Computed values

## TiW₂ (P6₃/mmc)
SevenNet-0 (machine-learned potential) results
VRH shear modulus G: 40.68 GPa
aggregate Young's modulus Y (VRH): 113.9 GPa
C11: 250.0 GPa
C12: 157.1 GPa
C13: 157.7 GPa
C33: 261.6 GPa

## KBiHf₂O₆ (R3)
PET-MAD-S 1.6 (machine-learned potential) results
VRH shear modulus G: 73.59 GPa
aggregate Young's modulus Y (VRH): 181.6 GPa
C11: 230.9 GPa
C12: 84.67 GPa
C13: 56.60 GPa
C33: 180.4 GPa

## Ru₂Ni (Cmcm)
PBEsol results
lowest zone-center optical phonon frequency (negative if imaginary): 135.7 1/cm

## W6CoPtNi4 (Amm2), -4.5% biaxial strain in the (100) plane
PBEsol results
density of electronic states g(E) within roughly 0.4 eV on either side of the Fermi level: 0.843 states/eV per atom
energy difference ΔE with respect to the unstrained lattice: 111.5 meV per atom
average of the two in-plane principal stresses (tension taken as positive): -28.96 GPa

## TaTiNbW₄Cr (R3̄m), R3̄m ordering, 100% unlike pairs
MACE-MPA-0 (machine-learned potential) results
volume per atom: 16.2 Å^3/atom

## CuAgCdSiSe₂Te₂ (Ama2)
r2SCAN results
formation energy: -0.32 eV/atom

## Sn₂H₂Cl₄ (P2₁/c), (001) plane strained biaxially by +2%, remaining dimensions unchanged
rVV10 results
energy difference ΔE with respect to the unstrained lattice: 1.474 meV per atom
average of the two in-plane principal stresses (tension taken as positive): 0.448 GPa

## Zr₂Si₃C₅ (I4̄m2)
rMS-RPBEl results
remark: doubtful: it includes the strain energy of another functional's geometry
formation energy: -0.09 eV/atom

## Ir₂Rh₄Al₃Cd₃ (Pmmm)
PBEsol results
lowest zone-center optical phonon frequency (negative if imaginary): 87.01 1/cm

## CaTl₂Bi₂ (P6₃/mmc)
PBEsol results
lowest zone-center optical phonon frequency (negative if imaginary): 11.79 1/cm

## LaYO₂Te (I4mm), (001) plane strained biaxially by -2.4%, remaining dimensions unchanged
r2SCAN results
conduction-band effective mass: 4.88 mₑ

## H₃Se₂ (P1), at 3 GPa
rev-vdW-DF2 results
volume per atom: 13.8 Å^3/atom

## Ni2In-type SrF2 (P63/mmc), at 12 GPa
HSE06 results
lattice constant a: 4.040 Å
unit-cell edge length c: 5.316 Å
volumetric mass density: 5.553 g/cm^3
average nearest-neighbor distance: 2.441 Å
smallest first-neighbour distance of strontium: 2.332 Å
first-shell Sr bond distance (max.): 2.332 Å
measured: SrF2 (cubic, Fm-3m) at ambient pressure: density = 4.277 g/cm³ (single crystal, 300 K)

## CoPt₂Ni₃Si₆ (P4mm)
PBEsol results
density of electronic states g(E) within roughly 0.4 eV on either side of the Fermi level: 0.298 states/eV per atom

## Al₂In₄SbPAs₄ (Cm)
PBEsol results
theoretical Eg: 0.22 eV

## BaCaPb (Pnma)
ωB97X results
theoretical Eg: 3.86 eV

## Hf₄Zr₂FeAs₂ (Amm2), [010] axis strained uniaxially by -1%
PBEsol results
density of electronic states g(E) within roughly 0.2 eV on either side of the Fermi level: 0.890 states/eV per atom
energy difference ΔE with respect to the unstrained lattice: 1.133 meV per atom
applied uniaxial stress (σ > 0 for tension): -1.693 GPa

## In₃AlN₂P₂ (Cm)
PBEsol results
formation energy: -0.14 eV/atom

## Pt3Sn (Fm-3m)
TM results
volume per atom: 16.3 Å^3/atom
measured: Pt3Sn (Pm-3m): volume = 16.00 Å³/atom (diffraction)

## 3R-Ta₂CS₂ (R3̄m), (0001) plane strained biaxially by +3%, remaining dimensions unchanged
HISS results
theoretical Eg: 0.00 eV

## TiMnRh₂ (P4/mmm), with the lattice vectors of ScMnRh₂
PBEsol results
local orbital moment on the most magnetic species: 0.017 μB

## Ti₅Co₃ (P4/mmm), at 3 GPa
LDA results
theoretical Eg: 0.00 eV

## FePdN₂ (I4̄2d)
r2SCAN results
density of electronic states g(E) within roughly 0.2 eV on either side of the Fermi level: 0.733 states/eV per atom

## AlMo₅ (Cmmm)
HSEsol results
volume per atom: 15.0 Å^3/atom

## Ta3NbW2Ag2 (Pmm2), at 6 GPa
r2SCAN results
density of electronic states g(E) within roughly 0.2 eV on either side of the Fermi level: 0.785 states/eV per atom

## Rh₂₁NiPt₂ (Immm)
r2SCAN results
volume per atom: 13.8 Å^3/atom

## Pb₂GeO₄ (I4/mmm)
HSE06+BSE results
reflectivity R(λ = 589 nm): 21.77 %
refractive index n (λ = 589 nm): 2.749

## Pb₂CdSnS₄ (R3m)
PET-MAD-S 1.6 (machine-learned potential) results
C44: 29.33 GPa
Poisson's ratio νH in the Hill approximation: 0.340
isotropic aggregate VP: 3.675 km/s
S-wave velocity of the polycrystalline material: 1.808 km/s
Debye temperature (elastic): 208.0 K

## Nb2MoO8 (Cmm2), +3% biaxial strain in the (001) plane, other dimensions held
SCAN results
hole effective mass (harmonic mean over directions): 2.387 mₑ

## Sn₃Ge₂Si (P3m1), -1.5% isotropic strain within the (0001) plane
r2SCAN results
theoretical Eg: 0.00 eV

## Ca3Ga4Pb2 (C2/m)
PBEsol results
formation energy: -0.42 eV/atom

## Rb₄NaAgLi₂Te₄ (I4̄2m)
PET-OMat-S (machine-learned potential) results
VRH shear modulus G: 9.39 GPa
aggregate Young's modulus Y (VRH): 24.00 GPa
C11: 33.48 GPa
C12: 8.51 GPa
C13: 12.83 GPa
C33: 26.77 GPa